First-principles data

r²SCAN run on Na3ScV2O8 in P-3m1 finished: cell volume per atom = 13.3 Å³ per atom
r2SCAN+rVV10 run on LiMgCl3 in C2/m finished: cell volume per atom = 20.9 Å³ per atom
r²SCAN run on ScWC2 in R-3m finished: cell volume per atom = 11.1 Å³ per atom
r²SCAN run on Rb2ZrO3 in P63/mcm finished: cell volume per atom = 16.9 Å³ per atom
r2SCAN+rVV10 run on ThNiSn in F4̄3m, no. 216 finished: cell volume per atom = 23.3 Å³ per atom [measured: volume 23.35 Å³/atom (diffraction)]
r²SCAN run on Li₂MgIr in F4̄3m, no. 216 finished: cell volume per atom = 14.6 Å³ per atom
r²SCAN run on LiSi₂BO₆ in C2, no. 5 finished: cell volume per atom = 10.6 Å³ per atom [measured: LiSi2BO6 (P21): volume 11.12 Å³/atom (diffraction)]
r2SCAN+rVV10 run on AgAlGeSe₄ in I4̄, no. 82 finished: cell volume per atom = 24.8 Å³ per atom
r²SCAN run on Rh2InSn3 in Cmmm finished: cell volume per atom = 19.7 Å³ per atom
r²SCAN run on SrPtP in P6̄m2, no. 187 finished: cell volume per atom = 22.0 Å³ per atom
r2SCAN+rVV10 run on BaSiN₂ in Cmce, no. 64 finished: cell volume per atom = 15.1 Å³ per atom [measured: volume 15.09 Å³/atom (150 K, diffraction)]
PBEsol run on ThRuGe₂ in Pnma, no. 62 finished: cell volume per atom = 19.3 Å³ per atom